Q: What does LMBJ give for In3AlAs2P2 (space group Pmm2)?
A: The computed band gap E_g is 1.43 eV.

Q: What does DFT (LDA) give for rock-salt copper(II) oxide?
A: The computed band gap E_g is 0.00 eV.

Task: estimate the DFT-HSE06 result for 3C-carborundum (+0.5% biaxial strain parallel to (111)).
Answer: computed band gap E_g 2.28 eV
Experiment gives unstrained SiC (cubic 3C zincblende, F-43m) a band gap of 2.4 eV.

Task: estimate the N12-SX result for MgCd4ZnTe6 (space group P3m1).
Answer: computed band gap E_g 1.71 eV

Q: What does PBEsol+DMFT give for LiNbIrTl (space group F-43m)?
A: The computed band gap E_g is 0.67 eV.

Q: What does DFT-HSE06 give for Y2Ru2Ga (space group Immm)?
A: The computed band gap E_g is 0.00 eV.

Task: estimate the LDA+SOC result for BaCaAg2As2 (space group P-3m1) (-1% biaxial strain parallel to (11-20)).
Answer: computed band gap E_g 0.00 eV

Task: estimate the HSE12 result for ordered MgS0.5Te0.5 (space group R3m) (+1.5% biaxial strain parallel to (0001)).
Answer: computed band gap E_g 2.66 eV

Task: estimate the DFT-HSE06 result for Cd3HgSSe2Te (space group Cm).
Answer: computed band gap E_g 1.10 eV

Task: estimate the DFT-r2SCAN result for chalcopyrite AgTlSe2 (-2.25% biaxial strain parallel to (100)).
Answer: computed band gap E_g 0.00 eV
Experiment gives unstrained AgTlSe2 (phase not stated) a band gap of 0.72 eV.

Task: estimate the DFT-HSE06 result for Sc2Hf2BiSb (space group I4mm).
Answer: computed band gap E_g 0.00 eV

Task: estimate the HSEsol result for Mg2Os2P (space group P4/mbm).
Answer: computed band gap E_g 0.00 eV

Q: What does HSE06+D3(BJ) give for AlSeF (space group C2/m)?
A: The computed band gap E_g is 4.44 eV.

Task: estimate the vdW-DF-cx result for monoclinic barium carbonate (at a pressure of 8 GPa).
Answer: computed band gap E_g 4.54 eV

Task: estimate the DD-PBE0 result for TaNbO2I6 (space group Cm).
Answer: computed band gap E_g 1.58 eV

Q: What does BLYP give for CuPt4 (space group I4/m)?
A: The computed band gap E_g is 0.00 eV.